{"compound": "Pd2TeSe3", "system": "two-dimensional structure", "method": "PBE", "remark": "doubtful", "VBM depth below vacuum [eV]": 5.20}
{"compound": "KYC4", "space_group": "C2/m, #12", "system": "(010) surface, film 7.7 angstroms in thickness", "method": "LDA", "VBM depth below vacuum [eV]": 5.97}
{"compound": "GaAl2As3", "space_group": "P3m1, #156", "system": "(11-20) surface, film 8.0 angstroms in thickness", "method": "PBE", "VBM depth below vacuum [eV]": 5.22}
{"compound": "stishovite (SiO2)", "system": "(001) surface, film 4.0 angstroms in thickness", "method": "PBEsol", "VBM depth below vacuum [eV]": 6.91, "experiment": "SiO2 (amorphous): ionisation energy = 9.4 eV"}
{"compound": "CdSiN2", "space_group": "R3m", "system": "(11-20) surface, 4.7 Å film", "method": "WC", "VBM depth below vacuum [eV]": 5.08}
{"compound": "GeSi3", "space_group": "P3m1, #156", "system": "(11-20) surface, 7.7 Å film with H-terminated surfaces", "method": "LDA", "VBM depth below vacuum [eV]": 4.95}
{"compound": "2H-GaS", "system": "two-dimensional structure, 1L nanosheet", "method": "revPBE+D3(BJ)", "VBM depth below vacuum [eV]": 6.13, "experiment": "GaS (P63/mmc): ionisation energy = 6.5 eV (ultraviolet photoemission in ultrahigh vacuum)"}
{"compound": "Sn2Se3S", "system": "Ga substituting for Sn (next to 6 Se) in a sheet, 1 in 12", "method": "HSE06", "VBM depth below vacuum [eV]": 6.57}
{"compound": "SnGeSi", "space_group": "C2/m, #12", "system": "(100) surface, 12.4 Å film with H-terminated surfaces", "method": "PBEsol", "VBM depth below vacuum [eV]": 4.37}
{"compound": "beta-Ga2Se3", "space_group": "Cc, #9", "system": "(010) surface, film 11.7 angstroms in thickness", "method": "PBE", "VBM depth below vacuum [eV]": 5.36}
{"compound": "Sb2Te3", "space_group": "R-3m", "system": "sheet, 2 layers", "method": "WC", "VBM depth below vacuum [eV]": 4.72}
{"compound": "BiSb3Te6", "system": "two-dimensional structure", "method": "PBEsol+D3(BJ)", "remark": "doubtful", "VBM depth below vacuum [eV]": 4.11}